Crystal; Space group; Method; Cell volume per atom [Å3/atom]; measured
LaAlO3; Imma; DFT (PBEsol); 10.8; LaAlO3 (Pm-3m): volume 11.11 Å³/atom (diffraction)
chalcopyrite BeSiN2; I-42d; r2SCAN meta-GGA; 8.3; BeSiN2 (Pna21): volume 8.36 Å³/atom (diffraction)
Ba2Zn3TlSn4; P-4m2; r2SCAN+SOC; 27.2; -
rock salt PuAs; -; PET-OMat-S (machine-learned potential); 25.1; -
CsVO3; Pbcm; DFT-LDA; 17.4; volume 19.11 Å³/atom (diffraction)
Sc3RhAu2; P4/mmm; r2SCAN meta-GGA; 18.4; -
D03 WTa3; Fm-3m; MS-PBEl; 17.1; -
NbMo3WAl; Cm; PET-OMat-S (machine-learned potential); 16.2; -
ordered Zr0.25Ti0.75MoGe; Pm; DFT (PBEsol); 15.9; -
AlIn4NAs3Sb; Cm; PET-OMAD-S (machine-learned potential); 24.7; -
KNa2YBr6; R3; DFT (PBEsol); 32.5; -
ordered Mn3Al0.75Ga0.25; Im-3m; DFT (PBEsol); 11.6; -
NbVMoSi2; Cmmm; HISS; 14.1; -
Sr6AsP2At3; C2/m; r2SCAN meta-GGA; 36.6; -
SrCaB4C4; I422; r2SCAN meta-GGA; 11.3; -
MgInAsSe; R3m; r2SCAN meta-GGA; 27.6; -
HfTaMn2; P4/mmm; DFT (PBEsol); 14.5; -
Y2SSe2; R3m; MACE-MPA-0+D3(BJ) (machine-learned potential); 26.6; -
TiOs2Si; Fm-3m; SCAN; 13.3; -
WMo4Si3; I4/mcm; PET-OMat-S (machine-learned potential); 14.5; -
Ti2NbP; Cmcm; HSE06 hybrid DFT; 15.3; -
SiO2; P21/c; r2SCAN meta-GGA; 14.2; SiO2 (P3221): volume 12.55 Å³/atom (diffraction)
AgInSn; F-43m; r2SCAN meta-GGA; 24.7; -
L12 CrPt3; -; r2SCAN meta-GGA; 14.8; volume 14.52 Å³/atom (diffraction)
BaMoWO6; P312; r2SCAN meta-GGA; 15.5; -
MgCdZn2Si2O8; Pm; r2SCAN meta-GGA; 9.5; -
TiVGe; I4/mmm; r2SCAN meta-GGA; 15.0; -
CuGa2AsSe2; Cmc21; r2SCAN meta-GGA; 22.5; -
CsRbSe; P4/nmm; SevenNet-0 (machine-learned potential); 48.1; -
UIrAl; P-62m; DFT (PBEsol); 18.1; -
MnCo2Pb; Fm-3m; r2SCAN+rVV10; 13.8; -
Ga2AlInTe2S2; Cm; PET-OMat-S+D3(BJ) (machine-learned potential); 26.6; -